Simulation summary

crystal  space group  case  measured  method  remark  result
hexagonal Lu6PdIn2  P-62m  -  -  r2SCAN-L  doubtful: it includes the strain energy of another functional's geometry  ΔHf -0.4 eV/atom
hexagonal CeV2  P6/mmm  -  -  DFT (r2SCAN)  -  lowest zone-centre optic mode frequency (negative when imaginary) -108.7 1/cm
cubic Fe7InN2  Fm-3m  +0.75% (001) biaxial strain  -  hybrid DFT (HSE06)  -  near-Fermi-level density of states (DOS, window half-width ≈ 0.2 eV) 0.266 states/eV per atom; spin polarisation near the Fermi level -33.11 %; maximum spin magnetic moment on a single atom 3.137 μ_B
MnP-type palladium monogermanide  -  -  -  LAK  doubtful: it includes the strain energy of another functional's geometry  ΔHf -0.3 eV/atom
hexagonal ZrSi2 (zirconium disilicide)  P6_222  -  ZrSi2 (Cmcm): volume = 16.79 Å³/atom (diffraction)  PET-OMAD-S (machine-learned potential)  -  volume 16 Å³/atom
orthorhombic RbNaTa2O6  Amm2  -  -  DFT (PBEsol)  -  ΔHf -2.7 eV/atom
trigonal InAl5N5Sb  P3m1  -  -  hybrid DFT (HSE06)  doubtful: it includes the strain energy of another functional's geometry  ΔHf -1.2 eV/atom
trigonal LaSnSbO6  P-31c  -  -  hybrid DFT (HSE06)  -  density 6.158 g/cm^3; avg. NN distance rNN 2.050 Å; a-axis length 5.336 Å; c lattice constant 10.39 Å
triclinic C8H9N3O2Se2  P-1  -  -  HSE06+D3(BJ)  -  lowest zone-centre optic mode frequency (negative when imaginary) 31.05 1/cm
monoclinic CsAlS2  C2/c  using the CsAlSe2 cell parameters  -  AM05  -  computed bandgap 3.2 eV
AlYCu2  Fm-3m  on the lattice of AlYAg2  -  DFT (r2SCAN)  -  near-Fermi-level density of states (DOS, window half-width ≈ 0.2 eV) 0.419 states/eV per atom; mean Fermi speed 6.389 10⁵ m/s; C11 74.45 GPa; C12 28.51 GPa; C44 -27.78 GPa
CdI2-type silicon(IV) sulfide  -  under an applied pressure of 2 GPa  -  DFT-LDA  -  average electron effective mass 0.33 m_e
MgZrPt4Ga2  Amm2  +3% biaxial strain in the (001) plane, other dimensions held  -  DFT (PBEsol)  -  near-Fermi-level density of states (DOS, window half-width ≈ 0.2 eV) 0.367 states/eV per atom; strain energy Es 31.55 meV atom⁻¹; half-trace of the in-plane stress tensor (compression negative) 9.739 GPa
cubic KSbF6 (potassium antimony hexafluoride)  Fm-3m  uniaxial strain ∥ [001]: +1%  -  DFT (r2SCAN)  -  volume 23 Å³/atom
orthorhombic Nb2Co2GeGa  Pmc2_1  -  -  DFT (r2SCAN)  -  near-Fermi-level density of states (DOS, window half-width ≈ 0.4 eV) 0.650 states/eV per atom
monoclinic Li2GaMnSe4  P2/m  using the Li2ScMnSe4 cell parameters  -  PBEsol+DMFT  -  largest lasting magnetic moment of any d shell in the paramagnetic regime 4.042 μ_B; maximum short-time (τ = 0) d-shell moment 4.152 μ_B
orthorhombic CoNi4Cu3  Cmmm  -  -  DFT-LDA  -  volume 10 Å³/atom
monoclinic Rb2HgSe2  C2/m  -  -  DFT (r2SCAN)  -  volume 40 Å³/atom
AgMnTiS4  Imma  +3% biaxial strain in the (001) plane  -  hybrid DFT (HSE06)  -  computed bandgap 0.0 eV
NdPd2Sn2  I4/mmm  -  -  DFT (r2SCAN)  doubtful: the cell isn't fully relaxed  net magnetization 0.7 μB per atom
tetragonal Na3MnCl5  I4/mcm  -  -  DFT (PBEsol)  without LO-TO splitting  top zone-centre optical mode 334 1/cm
orthorhombic Ba3Ge2Si2  Immm  under an applied pressure of 6 GPa  -  PET-OMat-S (machine-learned potential)  -  volume 26 Å³/atom
orthorhombic NiCu5Pd3  Imm2  -  -  EAM (force field)  -  volume 13 Å³/atom
rhombohedral Ga7As4Sb3  R3  -  -  SevenNet-l3i5 (machine-learned potential)  -  C44 21.82 GPa; νH 0.288; empirically estimated Vickers hardness 3.649 GPa; longitudinal wave velocity of the polycrystalline aggregate 3.940 km s⁻¹; S-wave velocity of the polycrystalline material 2.149 km s⁻¹; Debye temperature from elastic constants 240.4 K
tetragonal Hg8Ag  I4/mmm  -  -  PET-OMAD-S (machine-learned potential)  doubtful: it relaxed to a cell whose proportions differ from the given one's by over 8%  lowest zone-centre optic mode frequency (negative when imaginary) 16.12 1/cm
monoclinic Mg3CdHf4Au6  Pm  -  -  PET-OMat-S (machine-learned potential)  -  modulus of rigidity (Hill average) 25.98 GPa; Young's modulus (Voigt–Reuss–Hill average) 71.72 GPa; νH 0.380; longitudinal wave velocity of the polycrystalline aggregate 3.337 km s⁻¹; S-wave velocity of the polycrystalline material 1.467 km s⁻¹; Debye temperature from elastic constants 180.3 K
CaRhCoSnSi  Imm2  -  -  DFT (r2SCAN)  -  ΔHf -0.6 eV/atom
orthorhombic Mn4GaAl3  Pmmm  (010)-layered antiferromagnetic order  -  DFT (PBEsol)  -  volume 13 Å³/atom
C14H10N4O4  P-1  -1.6% uniaxial strain along [100]  -  r2SCAN+D3(BJ)  -  d_max from C to its first coordination shell 1.425 Å
hexagonal BaFe4O7  P6_3/m  -  -  r2SCAN+rVV10  not the ground state  computed bandgap 0.5 eV
HfZrTa2NbC5  Imm2  -  -  DFT (r2SCAN)  -  volume 12 Å³/atom
ZrCoGe2  P4/nmm  -  -  DFT (PBEsol)  -  ΔHf -0.6 eV/atom